C10H10O2S2 (P21): theory against experiment

Volume
- calculated, r2SCAN+rVV10: 9.88 Å³/atom
- measured: 10.77 Å³/atom (293 K, diffraction)